Calculated properties

Within MACE-MPA-0 (machine-learned potential), Al₈As₃Sb₅ (No. 160) (R3m order with 38% unlike pairs) is found to have an atomic volume of 27.3 A^3/atom.
Within r2SCAN-L, MoCo₃Pt₄ (No. 139) is found to have an atomic volume of 14.0 A^3/atom.
TiCr₂ (No. 227) (-1.2% uniaxial strain along [111]) was studied in r2SCAN, where its atomic volume equals 13.1 A^3/atom. When unstrained TiCr2 (P63/mmc) is measured, the volume is 14.05 Å³/atom (diffraction).
Ta₂FeCu (No. 123) was studied in r2SCAN, where its atomic volume equals 14.6 A^3/atom.